{"compound": "Pt2Si", "space_group": "I4/mmm", "method": "r²SCAN", "ΔHf [eV atom⁻¹]": -0.77, "observed": "formation enthalpy -190 kJ/mol (298.15 K, calorimetry)"}
{"compound": "La2O2(CN2)", "space_group": "C2/m", "method": "r²SCAN", "ΔHf [eV atom⁻¹]": -2.27}
{"compound": "ThMg", "space_group": "Pm-3m", "method": "r²SCAN", "ΔHf [eV atom⁻¹]": 0.09}
{"compound": "Pb2TeO5", "space_group": "C2/c", "method": "r²SCAN", "ΔHf [eV atom⁻¹]": -1.25}
{"compound": "Ce2ReN3", "space_group": "Immm", "method": "r2SCAN+rVV10", "ΔHf [eV atom⁻¹]": -1.38}
{"compound": "La2Sc2Ru3H2", "space_group": "I4/mmm", "method": "r²SCAN", "ΔHf [eV atom⁻¹]": -0.41}
{"compound": "Rb2Li4O3", "space_group": "I4/mmm", "method": "r2SCAN+rVV10", "ΔHf [eV atom⁻¹]": -1.68}
{"compound": "BaThSc2Si2", "space_group": "P4/nmm", "method": "r²SCAN", "ΔHf [eV atom⁻¹]": -0.56}
{"compound": "K2PtS2", "space_group": "Immm", "method": "r2SCAN+rVV10", "ΔHf [eV atom⁻¹]": -1.13}
{"compound": "sulvanite-type Cu3NbTe4", "space_group": "P-43m", "method": "r2SCANh", "ΔHf [eV atom⁻¹]": -0.41}
{"compound": "AgInZrS4", "space_group": "Imma", "method": "GGA-PBEsol", "ΔHf [eV atom⁻¹]": -0.91}
{"compound": "Zr2Pb2C", "space_group": "P-3m1", "method": "r²SCAN", "ΔHf [eV atom⁻¹]": -0.50}
{"compound": "SrCdZnF6", "space_group": "Aea2", "method": "r²SCAN", "ΔHf [eV atom⁻¹]": -3.08}
{"compound": "Li3BO3", "space_group": "P63/m", "method": "r2SCAN+rVV10", "ΔHf [eV atom⁻¹]": -2.38}
{"compound": "BaLu2NiO5", "space_group": "P4/mbm", "method": "r²SCAN", "ΔHf [eV atom⁻¹]": -3.03}
{"compound": "TlAlO2", "space_group": "R32", "method": "HSE", "ΔHf [eV atom⁻¹]": -2.16}
{"compound": "fluorite-type BaBr2", "space_group": "Fm-3m", "method": "r²SCAN", "ΔHf [eV atom⁻¹]": -2.54, "observed": "BaBr2 (Pnma): formation enthalpy -180.4 kcal/mol (298 K)"}
{"compound": "La2GdGaO6", "space_group": "Cmc2_1", "method": "r²SCAN", "ΔHf [eV atom⁻¹]": -3.34}
{"compound": "ZnHfS3", "space_group": "Pnma", "method": "r²SCAN", "ΔHf [eV atom⁻¹]": -1.40}
{"compound": "GaAlTeSe", "space_group": "Fmmm", "method": "r2SCAN+D4", "ΔHf [eV atom⁻¹]": -0.49}
{"compound": "NaBaPtSb", "space_group": "F-43m", "method": "r²SCAN", "ΔHf [eV atom⁻¹]": -0.59}
{"compound": "Ca3AlN3", "space_group": "P6_3/m", "method": "r²SCAN", "ΔHf [eV atom⁻¹]": -1.14}
{"compound": "LiOH", "space_group": "P-3m1", "method": "r2SCAN+rVV10", "ΔHf [eV atom⁻¹]": -1.62, "observed": "LiOH (P4/nmm): formation enthalpy -487.5 kJ/mol (298 K, reaction-solution calorimetry)"}
{"compound": "Pt2HgIn", "space_group": "I4/mmm", "method": "GGA-PBE", "ΔHf [eV atom⁻¹]": -0.18}